tetragonal NaYS<sub>2</sub> (sodium yttrium sulfide) (I4<sub>1</sub>/amd) by AM05 -> theoretical bandgap 2.02 eV [experiment: NaYS2 (R-3m): band gap = 4.01 eV (doped, band edge in photoluminescence excitation)]
tetragonal HgBaAsH (P4/nmm) by PET-MAD-S 1.6 (machine-learned potential) -> Hill shear modulus 16.33 GPa, isotropic Young's modulus in the Voigt–Reuss–Hill (VRH) scheme 42.04 GPa, single-crystal elastic constant C11 72.32 GPa, single-crystal elastic constant C12 22.41 GPa, single-crystal elastic constant C13 28.06 GPa, single-crystal elastic constant C33 29.07 GPa
Ti6Mo2Cu3Ni (I4mm) by DFT (PBEsol) (remark: doubtful: the cell and its end members may not have kept one structure) -> ΔH<sub>mix</sub> relative to Ti<sub>3</sub>MoCu<sub>2</sub> (P4/mmm) and Ti<sub>3</sub>MoNi<sub>2</sub> (P4/mmm) 2.099 meV per atom
BaLa2S4 (Fd-3m) by DFT (PBEsol) -> E<sub>form</sub> -2.13 eV atom⁻¹